hexagonal ZnMgGe [P6_3/mmc, No. 194] by HSEsol => theoretical band gap 0.00 eV
orthorhombic Au6LuY [Pmm2, No. 25], +0.75% uniaxial strain along [001] by r²SCAN => lattice parameter a 4.974 Å, unit-cell parameter b 6.108 Å, unit-cell parameter c 5.124 Å, calculated density 15.42 g/cm^3, mean distance to the closest neighbouring atom 2.945 Å, minimum distance from Y to its nearest neighbors 2.991 Å
orthorhombic Sn2STe [Amm2, No. 38] by r2SCAN+rVV10 => lattice parameter a 4.340 Å, unit-cell parameter b 4.343 Å, unit-cell parameter c 11.92 Å, calculated density 5.867 g/cm^3, mean distance to the closest neighbouring atom 2.730 Å, smallest separation between any tin atom and another atom 2.554 Å
tetragonal K2TeBrCl5 [I4mm, No. 107], +2.4% uniaxial strain along [100], other dimensions held by B3PW91 => theoretical min. direct gap 3.755 eV
rhombohedral Sn2Fe3 [R-3m, No. 166], -1.5% biaxial strain in the (0001) plane by MACE-MPA-0 (machine-learned potential) => strain energy 4.900 meV atom⁻¹, direction-averaged in-plane stress σip (positive for tension) -3.437 GPa
rhombohedral Ni2RuSi4 [R-3m, No. 166] by LDA => volume 13.0 A^3/atom
ZnPb3S3Se [Pmmm] by HSE06 => theoretical band gap 0.00 eV
CoCuIn [I4mm] by PBEsol => lowest Γ-point phonon frequency excluding acoustic modes (imaginary reported as negative) 156.2 1/cm
monoclinic Ge3Si [C2/m, No. 12], +1% uniaxial strain along [100] by r²SCAN => lattice parameter a 26.25 Å, unit-cell parameter b 3.966 Å, unit-cell parameter c 6.860 Å, calculated density 4.593 g/cm^3, mean distance to the closest neighbouring atom 2.416 Å, minimum distance from Si to its nearest neighbors 2.376 Å
rhombohedral Ti2MgC [R-3m, No. 166] by r²SCAN => DOS within ~0.2 eV of EF 0.523 states/eV per atom, avg. Fermi velocity vF 2.931 10⁵ m/s
KRbCd2Co2Cl12 [C2] by r²SCAN => mean bond length between the Co site and its 6 nearest neighbours 2.265 Å
hexagonal Ti2PSb [P6_3/mmc, No. 194], +2% uniaxial strain along [11-20], other dimensions held by r²SCAN => spectral reflectance at 589 nm 42.77 %, index of refraction n for 589 nm light 3.324, optical extinction coefficient at a wavelength of 589 nm 2.130, index of refraction n for 193 nm light 1.704, optical extinction coefficient at a wavelength of 193 nm 2.394
rhombohedral ZnPb3Se4 [R-3m, No. 166] by GFN1-xTB (tight binding) (remark: without LO-TO splitting) => highest Γ-point phonon frequency 189 1/cm
monoclinic Ga2K2As3 [P2_1/c, No. 14], +2.25% uniaxial strain along [100] by HSE06 => average electron effective mass 0.18 mₑ
tetragonal BiCu2Ba2Sb [P-4m2, No. 115] by PBEsol => lowest Γ-point phonon frequency excluding acoustic modes (imaginary reported as negative) -34.53 1/cm
SnF4 [C2/c] by rVV10 (remark: doubtful) => hole effective mass mh* harmonically averaged over directions 3.004 mₑ
Al5Sb3Se3 [Pmm2], +2.4% uniaxial strain along [010], other dimensions held by r2SCAN+D4 => average electron effective mass 0.23 mₑ
tetragonal Cu3Ti4 [I4/mmm, No. 139] by PBEsol => volume 14.3 A^3/atom
gamma''-NbNi3 [I4/mmm] by PET-OMat-S (machine-learned potential) => volume 12.4 A^3/atom [measured: volume = 12.14 Å³/atom (diffraction)]
tetragonal MnInGe [P4/nmm, No. 129] by PET-OMat-S (machine-learned potential) => ΔEf 0.00 eV atom⁻¹
tetragonal PtSnO4 [I4_1md, No. 109] by TM => average electron effective mass 0.44 mₑ
Al5P2AsSb2 [Imm2] by PBEsol => average electron effective mass 0.21 mₑ
tetragonal PdNiCo10Mn8 [I4/mmm, No. 139], at 7.5 GPa by MACE-MPA-0 (machine-learned potential) => volume 11.4 A^3/atom
alpha-Bi2O3, +1% uniaxial strain along [100] by r²SCAN => average electron effective mass 0.94 mₑ